Na3WO4Cl (space group P4/nmm) | optB88-vdW | a-axis lattice constant 7.498 Å | unit cell dimension c 5.322 Å [expt.: a = 7.518, c = 5.36 Å (293 K, diffraction)]